H6K3O6Rh [R-3c] was studied in HSE06 hybrid DFT, where its calculated minimum direct energy gap equals 4.28 eV.

LiMgP3Zn3 [Cm] was studied in r2SCAN meta-GGA, where its calculated minimum direct energy gap equals 1.80 eV.

As2Au3Cs3 [R-3m] was studied in HSE06 hybrid DFT, where its calculated minimum direct energy gap equals 1.96 eV.

ClRhSe [P6_3mc] was studied in HSE06 hybrid DFT, where its calculated minimum direct energy gap equals 2.57 eV.

Cs2F4Pb [I4/mmm] was studied in r2SCAN meta-GGA, where its calculated minimum direct energy gap equals 3.83 eV.

IInTe [Pmmn] was studied in HSE06 hybrid DFT, where its calculated minimum direct energy gap equals 0.90 eV.

Within HSE06 hybrid DFT, double perovskite barium magnesium tungstate [Fm-3m] is found to have a calculated minimum direct energy gap of 4.47 eV, a mass density of 7.24 g/cm3 and an energy above the convex hull of competing phases of -44 meV per atom.

Within HSE06 hybrid DFT, H4K2Mg [I4/mmm] is found to have a calculated minimum direct energy gap of 4.95 eV.

Within HSE06 hybrid DFT, Na2O6TiW [P-1] is found to have a calculated minimum direct energy gap of 5.29 eV, a calculated band-gap energy (incl. SOC) of 5.20 eV, a mass density of 5.05 g/cm3 and an energy above the convex hull of competing phases of 17 meV per atom.

chalcopyrite BeCN2 was studied in HSE06 hybrid DFT, where its calculated minimum direct energy gap equals 5.18 eV.

BaNH [Pnma] was studied in r²SCAN+rVV10, where its calculated minimum direct energy gap equals 1.86 eV.

As2Se4Sn [R-3m] was studied in HSE06 hybrid DFT, where its calculated minimum direct energy gap equals 0.71 eV.

Within HSE06 hybrid DFT, Cl6OTeW [C2] is found to have a calculated minimum direct energy gap of 0.86 eV.

Cl4HfTi [P1] was studied in HSE06 hybrid DFT, where its calculated minimum direct energy gap equals 1.21 eV.

HgO2Pb [R-3m] was studied in HSE06 hybrid DFT, where its calculated minimum direct energy gap equals 2.78 eV.

Li3NO3 [Amm2] was studied in r2SCAN meta-GGA, where its calculated minimum direct energy gap equals 1.69 eV.

CsSnCl3 [R3c] was studied in HSE06 hybrid DFT, where its calculated minimum direct energy gap equals 3.46 eV. Experimentally, CsSnCl3 (cubic perovskite, Pm-3m) has a band gap of 2.83 eV (powder, 300 K, UV-visible diffuse reflectance).

Within HSE06 hybrid DFT, AgBr6InRb2 [Fm-3m] is found to have a calculated minimum direct energy gap of 1.26 eV.

Ge2Se4Si [Pc] was studied in r2SCAN meta-GGA, where its calculated minimum direct energy gap equals 1.61 eV.

barium iron tantalate [P4/mmm] was studied in HSE06 hybrid DFT, where its calculated minimum direct energy gap equals 2.74 eV.

Within HSE06 hybrid DFT, CuBr-IV [P4/nmm] is found to have a calculated minimum direct energy gap of 2.54 eV. Experiment gives CuBr (zincblende, F-43m) a band gap of 3.0 eV (direct, approximate).

Within HSE06 hybrid DFT, Au2BaO2 [I4_1/amd] is found to have a calculated minimum direct energy gap of 2.63 eV.

Within HSE06 hybrid DFT, LaSe2Tl [P6_3/mmc] is found to have a calculated minimum direct energy gap of 2.75 eV and a calculated band-gap energy (incl. SOC) of 2.10 eV.

Within HSE06 hybrid DFT, rubidium niobate [P4mm] is found to have a calculated minimum direct energy gap of 3.74 eV.